[AM05] Mg3Te4Zn (space group P-43m): average volume per atom = 32.4 Å³ per atom
[HSE06 hybrid DFT] NiPtSrZn2 (space group Cmcm): average volume per atom = 18.9 Å³ per atom
[MS0] AgMgScTe3 (space group Cm): average volume per atom = 33.9 Å³ per atom
[PET-OMat-S (machine-learned potential)] hcp Co (space group P63/mmc), -1% uniaxial strain along [1-100]: average volume per atom = 10.7 Å³ per atom [experiment: unstrained Co (P63/mmc): volume = 11.07 Å³/atom (diffraction)]
[PET-OMAD-S (machine-learned potential)] BaSr (space group Pmmn): average volume per atom = 55.3 Å³ per atom
[r2SCAN meta-GGA] KTe (space group Pbam), under biaxial strain of -2.4% in the (001) plane: average volume per atom = 34.7 Å³ per atom [experiment: unstrained KTe (P63/mmc): volume = 42.70 Å³/atom (diffraction)]
[AM05] BiI6Li2Na (space group R3), under biaxial strain of +1.5% in the (0001) plane: average volume per atom = 36.6 Å³ per atom
[DFT (PBEsol)] Cu3Sn (space group P6_3/mmc), under biaxial strain of +1% in the (0001) plane: average volume per atom = 14.0 Å³ per atom [experiment: unstrained Cu3Sn (Cmcm): volume = 14.28 Å³/atom (293 K, diffraction)]
[PBEsol+D3] LiNSeSr2 (space group P4/mmm): average volume per atom = 20.8 Å³ per atom
[optPBE-vdW] CaMgIn2 (space group Fm-3m): average volume per atom = 25.9 Å³ per atom
[MACE-MPA-0 (machine-learned potential)] BaO4Pb2Sr (space group Cmmm): average volume per atom = 19.0 Å³ per atom
[DFT (PBEsol)] Ag5AuO4 (space group C2/m): average volume per atom = 16.0 Å³ per atom
[PBEsol0+SOC] Cd2Hg3STe4 (space group Cm), under uniaxial strain of -2.4% in the [010] direction: average volume per atom = 31.3 Å³ per atom
[r²SCAN+SOC] Ca2Sb2Sr (space group P-3m1): average volume per atom = 36.5 Å³ per atom
[r2SCAN meta-GGA] AsCaMoO6 (space group P312): average volume per atom = 12.4 Å³ per atom
[HISS] LaCuAl3 (space group Fmm2): average volume per atom = 19.6 Å³ per atom
[PET-MAD-S 1.6 (machine-learned potential)] AgAsKRb (space group P2_1/m): average volume per atom = 31.3 Å³ per atom
[AM05+U] antiperovskite Co3InN: average volume per atom = 10.8 Å³ per atom
[HSE06 hybrid DFT] BCuSe2 (space group C2/m): average volume per atom = 19.0 Å³ per atom
[DFT (PBEsol)] Mo2O6TiV (space group R3) (remark: doubtful: it relaxed to a cell whose proportions differ from the given one's by over 8%): average volume per atom = 10.2 Å³ per atom
[DFT (PBEsol)] Cu2CdGeTe4 (space group I-42m): average volume per atom = 27.9 Å³ per atom
[HSE06 hybrid DFT] MoO8W3 (space group Pm-3m): average volume per atom = 9.9 Å³ per atom
[SevenNet-l3i5 (machine-learned potential)] Ga3IrSr (space group I4mm): average volume per atom = 21.5 Å³ per atom
[PET-OMAD-S (machine-learned potential)] α-PbO2-type GeO2: average volume per atom = 9.2 Å³ per atom [experiment: GeO2 (P42/mnm): volume = 9.26 Å³/atom (diffraction)]